GaBAsSb in Pmm2, #25, ε_[100] = +3%, uniaxial | PBE (remark: doubtful) | density of states within about 0.2 eV of the Fermi level: 0.053 states/eV per atom
SnSiO4 in Cmmm, +2% biaxial strain in the (001) plane | rigid-ion Morse (force field) | lowest optical phonon at the zone centre (negative if imaginary): -202.4 cm⁻¹
Zr2S3Se, free-standing 2D crystal, fixed Sn2S3Se cell | PBEsol | electron affinity: 5.32 eV
MgSnS2 in P4/mmm, #123, fixed MgSnSe2 cell | PBEsol | bulk modulus: 37 GPa
LuAl3O6 in R3, +0.75% biaxial strain in the (11-20) plane | PBE | volume: 10.0 Å³/atom
LiSbO2 in P3m1, #156, under 1 GPa | PBE+D3(BJ) | volume: 14.5 Å³/atom
HfGeO4 in C2/m, #12 | r2SCAN | lowest optical phonon at the zone centre (negative if imaginary): 79.60 cm⁻¹ | mean electronic relative permittivity: 3.672 | long-wavelength refractive index (mean over directions): 1.916
Hf2ZrTiO8 in C2/m, #12 | PBEsol | energy of formation: -3.40 eV/atom
Sb2AlAs3 in P3m1, #156 | PBE+D3(BJ) (remark: doubtful: it relaxed to a cell whose proportions differ from the given one's by over 8%; without LO-TO splitting) | top optical phonon: 384 cm-1
CaAl2ZrO6 in R32 | MACE-MPA-0 (machine-learned potential) (remark: without LO-TO splitting) | top optical phonon: 767 cm-1
Cd2BiNTe6 in P31m | MACE-MPA-0 (machine-learned potential) | energy of formation: 0.13 eV/atom
HfTi6C7 in R-3m, -1.5% biaxial strain in the (0001) plane | PBE | volume: 10.3 Å³/atom
Sr3HfMn2O9 in P4/mmm, #123 | CHGNet 0.3.0 (machine-learned potential) (remark: not the ground state) | lowest optical phonon at the zone centre (negative if imaginary): -126.4 cm⁻¹
α′-CoFe | PBE | density of states within about 0.2 eV of the Fermi level: 0.720 states/eV per atom | mean Fermi velocity: 3.878 10⁵ m/s | spin polarisation near the Fermi level: -56.55 % | largest spin moment on one atom: 2.750 μB; vs measured: ordered moment = 2.9 μB (for Fe, ordered alloy, neutron diffraction and magnetometer)
Zn5Se2Te3 in I-4m2, #119 | PBEsol | hole mass (harmonic mean over directions): 0.189 m_e
InNa3Se2 in Pmmm, #47, under 0.5 GPa | r2SCAN (remark: doubtful: the k-mesh, or the interpolation on it, may be too coarse) | lattice constant b: 5.378 Å | density: 3.096 g/cm³ | mean distance to the nearest neighbour: 2.750 Å | shortest distance from Se to its first shell of neighbours: 2.689 Å | change in volume: -2.967 %
YSc2InN4 in I4/mmm, #139 | PET-MAD-S 1.6 (machine-learned potential) | elastic constant C44: 127.3 GPa
rock-salt ZrC | PBE | volume: 13.2 Å³/atom; vs measured: volume = 12.98 Å³/atom (298 K, diffraction)
Zn2SeS in P3m1, #156 | PBEsol | computed band gap: 1.44 eV
Nb2WMoSe8 in Pmm2, #25, biaxially strained by -0.5% in the (010) plane | r2SCAN+D3(BJ) | lattice constant a: 3.360 Å | lattice constant b: 12.89 Å | lattice constant c: 5.824 Å | density: 7.225 g/cm³ | mean distance to the nearest neighbour: 2.541 Å | shortest distance from Se to its first shell of neighbours: 2.522 Å
zircon-type LuVO4, ε_[001] = +3%, uniaxial | r2SCAN (remark: without LO-TO splitting) | top optical phonon: 914 cm-1; vs measured: unstrained LuVO4 (I41/amd): highest zone-centre phonon = 900 cm⁻¹ (single crystal, polarized micro-Raman spectroscopy)
CuPt-ordered InGaAs2, biaxially strained by -1.5% in the (0001) plane | PBEsol | volume: 25.0 Å³/atom
wittichenite Cu3BiS3, biaxially strained by -2.4% in the (100) plane | PBE | longest distance from S to its first shell of neighbours: 2.618 Å | strain normal to the (100) plane: 2.350 %
CdZn4Te5 in I-4m2, #119 | LDA | hole mass (harmonic mean over directions): 0.174 m_e